DFT results

Task: estimate the MACE-MPA-0 (machine-learned potential) result for CaSn3GeO9 (space group C2, monoclinic).
Answer: bulk modulus 88 GPa

Task: estimate the PBEsol result for TiCu3Ni2 (space group R3m, rhombohedral).
Answer: bulk modulus 183 GPa

Task: estimate the PBEsol result for ZrNbNiP (space group P2_1/m, monoclinic).
Answer: bulk modulus 197 GPa

Q: What does PET-OMat-S (machine-learned potential) give for Ba2TiSnO6 (space group Fm-3m)?
A: The bulk modulus is 145 GPa.

Q: What does MACE-MPA-0+D3(BJ) (machine-learned potential) give for Zr4O4Te3S (space group I4mm, tetragonal) (remark: doubtful: it relaxed to a cell whose proportions differ from the given one's by over 8%)?
A: The bulk modulus is 88 GPa.

Task: estimate the PET-MAD-S 1.6 (machine-learned potential) result for Ga2SeS4 (space group I4/m, tetragonal).
Answer: bulk modulus 27 GPa

Q: What does PBEsol give for TiRu4Si3 (space group Pmmm, orthorhombic)?
A: The bulk modulus is 267 GPa.

Task: estimate the r²SCAN+rVV10 result for Pb4AtI7 (space group Cm, monoclinic).
Answer: bulk modulus 14 GPa

Q: What does rigid-ion Morse (force field) give for SrSiO3 (space group Pna2_1, orthorhombic)?
A: The bulk modulus is 44 GPa.
Measurements on SrSiO3 (Pm-3m) find a bulk modulus of 211 GPa (diamond-anvil cell P-V data).

Task: estimate the r²SCAN result for GaB3P4 (space group Amm2, orthorhombic).
Answer: bulk modulus 127 GPa

Task: estimate the HSE06 result for BaSrNiF6 (space group P3m1, trigonal).
Answer: bulk modulus 77 GPa

Q: What does WC give for MgNiSi (space group P4/nmm, tetragonal)?
A: The bulk modulus is 98 GPa.

Task: estimate the SevenNet-0 (machine-learned potential) result for TaPt2 (space group Pnma, orthorhombic).
Answer: bulk modulus 231 GPa

Q: What does SevenNet-0 (machine-learned potential) give for NaLuRhSb (space group Imm2)?
A: The bulk modulus is 88 GPa.

Q: What does PBEsol give for Ba2MgAl2As4 (space group C2/m, monoclinic)?
A: The bulk modulus is 48 GPa.

Q: What does PBEsol give for Ni3Sn2Sb2 (space group Cm)?
A: The bulk modulus is 113 GPa.

Task: estimate the PBEsol result for Hf2ZrSiC4 (space group P3m1, trigonal).
Answer: bulk modulus 163 GPa

Task: estimate the PET-OMAD-S (machine-learned potential) result for CdZnPb2As4 (space group I-4, tetragonal).
Answer: bulk modulus 48 GPa

Q: What does PET-OMat-S (machine-learned potential) give for Sc3Rh4Zn (space group R-3m, rhombohedral)?
A: The bulk modulus is 140 GPa.

Task: estimate the PET-OMat-S (machine-learned potential) result for LaAgGa2 (space group Cmcm).
Answer: bulk modulus 64 GPa

Q: What does PBEsol give for RbKMg2Sb2 (space group P4mm, tetragonal)?
A: The bulk modulus is 23 GPa.

Q: What does SOGGA give for La3CSb (space group Pm-3m, cubic)?
A: The bulk modulus is 70 GPa.

Task: estimate the PET-OMat-S (machine-learned potential) result for Mo3MnAl2C2 (space group P3m1, trigonal).
Answer: bulk modulus 174 GPa

Q: What does PBEsol give for Zr6C4NO (space group C2/m, monoclinic)?
A: The bulk modulus is 237 GPa.

Q: What does PBEsol give for NbVW2 (space group F-43m, cubic)?
A: The bulk modulus is 256 GPa.

Q: What does MACE-MPA-0 (machine-learned potential) give for ScHf2Si2 (space group P4/mbm, tetragonal)?
A: The bulk modulus is 119 GPa.

Task: estimate the r²SCAN result for CdHg6SeTeS5 (space group Cm, monoclinic).
Answer: bulk modulus 53 GPa

Q: What does MACE-MPA-0 (machine-learned potential) give for Ba3Sr2In4 (space group P-3m1)?
A: The bulk modulus is 20 GPa.

Q: What does PET-OMat-S+D3(BJ) (machine-learned potential) give for WMo3Se4Te4 (space group Cm)?
A: The bulk modulus is 55 GPa.

Task: estimate the PET-OMat-S (machine-learned potential) result for BeAg2SnSe4 (space group I-4, tetragonal).
Answer: bulk modulus 50 GPa

Task: estimate the PBEsol result for La2Si2O7 (space group P4_32_12, tetragonal).
Answer: bulk modulus 123 GPa

Task: estimate the r²SCAN result for Ba3Fe2SnO9 (space group P-3m1, trigonal).
Answer: bulk modulus 156 GPa